Crystal & Space group & Case & Functional & Remark & Result & lab value \\
\hline
TaZrTe4 & P2/m, no. 10 & - & LDA & - & density of electronic states g(E) within roughly 0.2 eV on either side of the Fermi level 0.539 states/eV per atom & - \\
Ag5CuSn2 & Pmm2, no. 25 & +1.2% uniaxial deformation along [100] & PBE & - & density of electronic states g(E) within roughly 0.2 eV on either side of the Fermi level 0.280 states/eV per atom; strain energy Es 0.492 meV atom⁻¹; tension-positive uniaxial stress 0.796 GPa & - \\
WVSe2Te2 & P-6m2, no. 187 & - & vdW-DF-C09 & - & density of electronic states g(E) within roughly 0.2 eV on either side of the Fermi level 0.310 states/eV per atom; degree of spin polarisation around EF -22.41 %; largest atomic spin magnetic moment 0.844 μ_B & - \\
CuGeO2 & - & 2D form, same cell size and shape as CuSnO2 & PBE & doubtful & density of electronic states g(E) within roughly 0.2 eV on either side of the Fermi level 0.257 states/eV per atom & - \\
Pt2Al3 & P-3m1, no. 164 & - & PBE & - & density of electronic states g(E) within roughly 0.2 eV on either side of the Fermi level 0.173 states/eV per atom & - \\
NbMoN2 & P-3m1, no. 164 & P = 15 GPa & SCAN & - & density of electronic states g(E) within roughly 0.2 eV on either side of the Fermi level 0.372 states/eV per atom; avg. Fermi velocity vF 6.433 10⁵ m/s & - \\
SnCd3S4 & Cmmm, no. 65 & - & PBEsol & - & density of electronic states g(E) within roughly 0.2 eV on either side of the Fermi level 0.144 states/eV per atom & - \\
ordered SnSSe0.5Te0.5 & P3m1, no. 156 & - & RPBE+D3 & - & density of electronic states g(E) within roughly 0.2 eV on either side of the Fermi level 0.236 states/eV per atom & - \\
FeCo2Pt & Pmmm, no. 47 & - & r²SCAN & - & density of electronic states g(E) within roughly 0.2 eV on either side of the Fermi level 0.821 states/eV per atom; avg. Fermi velocity vF 3.342 10⁵ m/s; degree of spin polarisation around EF -66.67 %; largest atomic spin magnetic moment 2.907 μ_B & - \\
AlVC2 & P3m1, no. 156 & +2% biaxial (0001) strain at constant perpendicular cell length & PBE & - & density of electronic states g(E) within roughly 0.2 eV on either side of the Fermi level 0.231 states/eV per atom; average of the two in-plane principal stresses (tension taken as positive) 9.189 GPa & - \\
Ti3Al5 & Pmmm, no. 47 & (010) biaxial strain, ε = +2% & PBE & - & density of electronic states g(E) within roughly 0.2 eV on either side of the Fermi level 0.627 states/eV per atom & - \\
ordered Hf0.75Ti0.25B & Cmmm, no. 65 & P = 3 GPa & r²SCAN & - & density of electronic states g(E) within roughly 0.2 eV on either side of the Fermi level 0.489 states/eV per atom & - \\
ordered Si2.5Sn0.5C2 & R3m, no. 160 & P = 15 GPa & PBEsol & - & density of electronic states g(E) within roughly 0.2 eV on either side of the Fermi level 0.264 states/eV per atom & - \\
ordered Sn0.5Ge0.5 & Fm-3m, no. 225 & - & LDA & - & density of electronic states g(E) within roughly 0.2 eV on either side of the Fermi level 0.517 states/eV per atom; avg. Fermi velocity vF 13.57 10⁵ m/s; shear modulus (VRH average) 22.21 GPa; Hill Young's modulus EH 60.32 GPa; second-order elastic constant C11 156.2 GPa; second-order elastic constant C12 27.93 GPa & - \\
RuCu4 & R-3m, no. 166 & same cell size and shape as NiCu4 & PBEsol & - & density of electronic states g(E) within roughly 0.2 eV on either side of the Fermi level 0.629 states/eV per atom & - \\
V2N & I4_1/amd, no. 141 & - & r²SCAN & - & density of electronic states g(E) within roughly 0.2 eV on either side of the Fermi level 0.850 states/eV per atom & - \\
Nb2C & P-3m1, no. 164 & P = 3 GPa & PBE & - & density of electronic states g(E) within roughly 0.2 eV on either side of the Fermi level 0.455 states/eV per atom; avg. Fermi velocity vF 2.996 10⁵ m/s; intraband plasma frequency ωp (E ∥ ab) 2.982 eV; bulk resistivity × MFP, directional mean 21.30 10⁻¹⁶ Ω m²; (ρλ)_ab 21.89 10⁻¹⁶ Ω m²; ρ0 × λ (∥ c) 20.23 10⁻¹⁶ Ω m² & - \\
CoAgCu2Al6 & P3m1 & +2.25% shear strain between [1-100] and [11-20] & WC & - & density of electronic states g(E) within roughly 0.2 eV on either side of the Fermi level 0.201 states/eV per atom & - \\
Ti3NbSi4 & Pmmm, no. 47 & - & PBE & - & density of electronic states g(E) within roughly 0.2 eV on either side of the Fermi level 0.612 states/eV per atom & - \\
IrCu2Al & Cmmm, no. 65 & - & PBE & - & density of electronic states g(E) within roughly 0.2 eV on either side of the Fermi level 0.566 states/eV per atom; avg. Fermi velocity vF 4.156 10⁵ m/s & - \\
AgCuIn2 & Pmm2, no. 25 & P = 16 GPa & r²SCAN & - & density of electronic states g(E) within roughly 0.2 eV on either side of the Fermi level 0.225 states/eV per atom; avg. Fermi velocity vF 10.17 10⁵ m/s & - \\
hexagonal close-packed Rh & - & - & PBEsol & - & density of electronic states g(E) within roughly 0.2 eV on either side of the Fermi level 1.645 states/eV per atom & - \\
NiAs-type CrTe & - & (0001) biaxial strain, ε = -3% & r²SCAN & - & density of electronic states g(E) within roughly 0.2 eV on either side of the Fermi level 0.467 states/eV per atom; avg. Fermi velocity vF 4.197 10⁵ m/s; degree of spin polarisation around EF 35.80 %; largest atomic spin magnetic moment 3.718 μ_B & unstrained CrTe (NiAs type, P63/mmc): ordered moment = 2.45 μB (for Cr) \\
Ag6InSn & Pmm2, no. 25 & +1.5% biaxial (100) strain at constant perpendicular cell length & LDA & - & density of electronic states g(E) within roughly 0.2 eV on either side of the Fermi level 0.317 states/eV per atom; strain energy Es 5.524 meV atom⁻¹; average of the two in-plane principal stresses (tension taken as positive) 3.111 GPa & - \\
TiMoS4 & P-6m2, no. 187 & same cell size and shape as MoWS4 & r2SCAN+D3(BJ) & doubtful & density of electronic states g(E) within roughly 0.2 eV on either side of the Fermi level 0.114 states/eV per atom & - \\
Bi2InGaO6 & P-3m1 & - & PBEsol & doubtful & density of electronic states g(E) within roughly 0.2 eV on either side of the Fermi level 0.038 states/eV per atom & - \\
TaNbS2Se2 & - & sheet, -0.8% biaxial strain in its plane & LDA & - & density of electronic states g(E) within roughly 0.2 eV on either side of the Fermi level 0.535 states/eV per atom; strain energy Es 1.726 meV atom⁻¹; average in-plane stress σ2D (+ tensile, − compressive) -0.921 N/m & - \\
cubic SrRuO3 & Pm-3m & - & PBEsol & - & density of electronic states g(E) within roughly 0.2 eV on either side of the Fermi level 0.567 states/eV per atom; degree of spin polarisation around EF 7.16 %; largest atomic spin magnetic moment 0.796 μ_B & SrRuO3 (Pnma): ordered moment = 1.4 μB (for Ru, neutron powder diffraction) \\
LaHg2 & P6/mmm, no. 191 & (0001) biaxial strain, ε = -1% & r2SCAN+SOC & - & density of electronic states g(E) within roughly 0.2 eV on either side of the Fermi level 0.744 states/eV per atom; avg. Fermi velocity vF 4.774 10⁵ m/s & - \\
CrFePtNi & P4mm, no. 99 & - & LAK & - & density of electronic states g(E) within roughly 0.2 eV on either side of the Fermi level 0.707 states/eV per atom; avg. Fermi velocity vF 3.466 10⁵ m/s; degree of spin polarisation around EF 2.37 %; largest atomic spin magnetic moment 3.201 μ_B & - \\
Ta2Nb4C3 & P-3m1 & - & PBE & doubtful & density of electronic states g(E) within roughly 0.2 eV on either side of the Fermi level 0.330 states/eV per atom & - \\
PbSi3C4 & R3m & on the lattice of GeSi3C4 & LDA & - & density of electronic states g(E) within roughly 0.2 eV on either side of the Fermi level 0.286 states/eV per atom & - \\